{"compound": "double perovskite barium yttrium tantalate", "space_group": "Fm3̄m, No. 225", "method": "r2SCAN+D3", "volume [Å³/atom]": 15}
{"compound": "theta-CuAl2", "space_group": "I4/mcm", "method": "HSEsol", "volume [Å³/atom]": 14, "expt.": "volume = 14.96 Å³/atom (diffraction)"}
{"compound": "YNiSb", "space_group": "F4̄3m, No. 216", "method": "PBE+D3", "volume [Å³/atom]": 21, "expt.": "volume = 20.96 Å³/atom (diffraction)"}
{"compound": "monoclinic lithium zirconium oxide", "space_group": "C2/c, No. 15", "method": "LDA", "volume [Å³/atom]": 10}
{"compound": "cubic potassium metatantalate", "method": "PBEsol", "volume [Å³/atom]": 13, "expt.": "volume = 12.69 Å³/atom (298 K, diffraction)"}
{"compound": "zinc blende ZnS", "method": "r2SCAN, at 300 K with vibrations", "volume [Å³/atom]": 20, "expt.": "volume = 19.09 Å³/atom (diffraction)"}
{"compound": "SrMgSnSe₄", "space_group": "Fdd2, No. 43", "method": "revPBE", "volume [Å³/atom]": 31, "expt.": "volume = 28.47 Å³/atom (293 K, diffraction)"}
{"compound": "EuZnGeS4", "space_group": "Fddd", "method": "B3LYP", "volume [Å³/atom]": 25, "expt.": "volume = 23.04 Å³/atom (296 K, diffraction)"}
{"compound": "antifluorite dilithium sulfide", "method": "PET-MAD (a learned potential that was trained on r2SCAN), at its own relaxed structure and not DFT's", "volume [Å³/atom]": 15, "expt.": "volume = 15.62 Å³/atom (diffraction)"}
{"compound": "stephanite (Ag₅SbS₄)", "method": "r2SCAN0", "volume [Å³/atom]": 21, "expt.": "volume = 20.87 Å³/atom (diffraction)"}
{"compound": "O'3-sodium nickel dioxide", "method": "vdW-DF2", "volume [Å³/atom]": 11, "expt.": "volume = 9.98 Å³/atom (diffraction)"}
{"compound": "lanthanum copper oxyselenide", "space_group": "P4/nmm, No. 129", "method": "HSE06+D3", "volume [Å³/atom]": 17, "expt.": "volume = 18.19 Å³/atom (diffraction)"}
{"compound": "BaSrTi2O6", "space_group": "Fm-3m", "method": "revPBE", "volume [Å³/atom]": 13}
{"compound": "TaPt₃", "space_group": "P2₁/m, No. 11", "method": "LAK", "volume [Å³/atom]": 16, "expt.": "volume = 15.35 Å³/atom (diffraction)"}
{"compound": "3R-indium(II) selenide", "method": "PET-MAD (a learned potential that was trained on r2SCAN), at its own relaxed structure and not DFT's", "volume [Å³/atom]": 30}
{"compound": "cuprous azide", "space_group": "I4₁/a, No. 88", "method": "r2SCAN+rVV10", "volume [Å³/atom]": 11}
{"compound": "Tb₄GaSbS₉", "space_group": "Aea2, No. 41", "method": "PBE0", "volume [Å³/atom]": 22, "expt.": "volume = 21.94 Å³/atom (293 K, diffraction)"}
{"compound": "KGaSnSe4", "space_group": "I222", "method": "r2SCAN+D3", "volume [Å³/atom]": 30}
{"compound": "Nd₃Ga₃Ge₂O₁₀S₃", "space_group": "P6̄2c, No. 190", "method": "PBE", "volume [Å³/atom]": 16}
{"compound": "B3 aluminium antimonide", "method": "PBEsol", "volume [Å³/atom]": 29, "expt.": "volume = 28.86 Å³/atom (diffraction)"}
{"compound": "ZrGeTe₄", "space_group": "Cmc2₁, No. 36", "method": "PBEsol", "volume [Å³/atom]": 29, "expt.": "volume = 29.04 Å³/atom (150 K, diffraction)"}
{"compound": "alpha-pentatantalum trisilicide", "method": "revTPSS", "volume [Å³/atom]": 16, "expt.": "volume = 15.44 Å³/atom (diffraction)"}
{"compound": "L10 iron platinum", "space_group": "P4/mmm, No. 123", "method": "r2SCAN+D3", "volume [Å³/atom]": 14, "expt.": "volume = 13.80 Å³/atom (diffraction)"}
{"compound": "tetragonal BiOCl", "space_group": "P4/nmm", "method": "r2SCAN", "volume [Å³/atom]": 19, "expt.": "volume = 18.49 Å³/atom (293 K, diffraction)"}
{"compound": "IrSe2", "space_group": "Pnma", "method": "rev-vdW-DF2", "volume [Å³/atom]": 20, "expt.": "volume = 19.35 Å³/atom (diffraction)"}
{"compound": "IrGe", "space_group": "Pnma", "method": "optB88-vdW", "volume [Å³/atom]": 16, "expt.": "volume = 15.37 Å³/atom (diffraction)"}
{"compound": "L12 Fe₃Pt", "space_group": "Pm3̄m, No. 221", "method": "rev-vdW-DF2", "volume [Å³/atom]": 13, "expt.": "volume = 12.97 Å³/atom (diffraction)"}
{"compound": "ytterbium vanadate", "space_group": "I4₁/amd, No. 141", "method": "r2SCAN", "volume [Å³/atom]": 13, "expt.": "volume = 12.87 Å³/atom (diffraction)"}
{"compound": "K2Ce(PO4)2", "space_group": "I41/amd", "method": "HSEsol", "volume [Å³/atom]": 16, "expt.": "volume = 15.86 Å³/atom (diffraction)"}
{"compound": "monoclinic sodium metathioantimonite", "space_group": "C2/c, No. 15", "method": "OFR2", "volume [Å³/atom]": 23, "expt.": "NaSbS2 (P-1): volume = 23.95 Å³/atom (diffraction)"}
{"compound": "alpha-Sn", "space_group": "Fd-3m", "method": "optB86b-vdW", "volume [Å³/atom]": 36, "expt.": "volume = 34.19 Å³/atom (diffraction)"}
{"compound": "antiperovskite tetrairon mononitride", "method": "PET-OMat (a learned potential that was trained on PBE), at its own relaxed structure and not DFT's", "volume [Å³/atom]": 11, "expt.": "Fe4N (P-43m): volume = 10.89 Å³/atom (diffraction)"}